- TaWC2, film with its surfaces parallel to the (11-20) planes, ~7 Å thick: DFT-HSE06 calculated band-gap energy 0.00 eV
- Hf2ZrRu9C3 [P-3m1, #164]: optB86b-vdW calculated band-gap energy 0.00 eV
- Sc3AsS2(10-10) [P-3m1, #164], film 12.9 angstroms in thickness: DFT-HSE06 calculated band-gap energy 0.00 eV
- NbCu2 [I4/mmm], (100) surface, 4.1 Å film: DFT-HSE06 calculated band-gap energy 0.00 eV
- BaAgBi(100) [P4/nmm, #129], film 10.0 angstroms in thickness: DFT-r2SCAN calculated band-gap energy 0.31 eV
- V5Al3 [I4/mmm]: DFT-HSE06 calculated band-gap energy 0.00 eV
- PdNi5(11-20) [P-6m2, #187], film 3.8 angstroms in thickness: DFT-r2SCAN calculated band-gap energy 0.00 eV
- ordered Cd0.5Zn0.5S0.5Se0.5(100) [Pmn21, #31], film 8.1 angstroms in thickness: DFT-HSE06 calculated band-gap energy 2.91 eV; vs observed: Cd0.5Zn0.5S0.5Se0.5 (wurtzite, P63mc): band gap 2.45 eV (film, 300 K, optical transmission)
- BaYb2NiO5, (100) film, about 7 Å thick: DFT-r2SCAN (remark: 4f levels left out) calculated band-gap energy 1.23 eV
- La2Rh3Hg [R-3m, #166]: DFT-HSE06 calculated band-gap energy 0.00 eV
- HgGeSe(110) [Pmn21, #31], film 16.6 angstroms in thickness: HSE12 calculated band-gap energy 0.30 eV
- RuRh2Pt [I-4m2]: DFT-HSE06 calculated band-gap energy 0.00 eV
- IrPd2Te6 [P-31m]: HISS calculated band-gap energy 0.00 eV
- CoNi4Si10(100) [I4/m, #87], film 8.5 angstroms in thickness: DFT-HSE06 calculated band-gap energy 0.00 eV
- Ru2Co2CuAl5(110) [P4/mmm, #123], film 6.3 angstroms in thickness: DFT-HSE06 calculated band-gap energy 0.00 eV
- SrMgCu2Zn2 [P-3m1], (11-20) surface, 8.6 Å film: r2SCAN+D4 calculated band-gap energy 0.00 eV
- Ti5Ru4Cu [P4/m], (110) surface, 14.4 Å film: DFT-HSE06 calculated band-gap energy 0.00 eV
- GaAlSe3 [C2/m, #12]: vdW-DF-C09 calculated band-gap energy 1.29 eV
- PbCd4Te5(100) [Imm2, #44], film 9.2 angstroms in thickness: HSE12 calculated band-gap energy 2.15 eV
- PtS2 [R-3m]: HSE06+D3 calculated band-gap energy 1.65 eV; vs observed: PtS2 (P-3m1): band gap 0.95 eV (layer-type structure)
- CaPt3Si(100) [I4mm, #107], film 4.0 angstroms in thickness: DFT-r2SCAN calculated band-gap energy 0.00 eV
- Nb2Te3(010) [P21/m, #11], film 8.9 angstroms in thickness: DFT-HSE06 calculated band-gap energy 0.00 eV
- Si2CGe [C2/m], (010) surface, 5.3 Å film: DFT (LDA) calculated band-gap energy 0.00 eV
- PbF3, (001) film, about 9 Å thick, with Br for the outermost F: DFT-HSE06 calculated band-gap energy 3.18 eV
- LaYBC2 [I4mm]: DFT-HSE06 calculated band-gap energy 0.00 eV
- Ba4Zn6TlGaSn8 [I-42m, #121]: SOGGA11 calculated band-gap energy 0.00 eV
- marcasite iron disulfide: HSE03 calculated band-gap energy 2.35 eV
- LuHCl [R-3m, #166]: HSE06+D3(BJ) calculated band-gap energy 0.00 eV
- α-cobalt(0001) [P63/mmc, #194], film 6.0 angstroms in thickness: LDA (VWN) calculated band-gap energy 0.00 eV; vs observed: bulk Co (P63/mmc): band gap 0 eV (a metal, no gap)
- Y3Pt2AuZn3 [P-62m, #189]: DFT-HSE06 calculated band-gap energy 0.00 eV
- Mn3PtS8 [R-3m, #166], 2D sheet, 2-layer-thick film: DFT-HSE06 calculated band-gap energy 0.71 eV
- ordered WTe1.5S0.5 [Cm, #8]: DFT (LDA) calculated band-gap energy 0.70 eV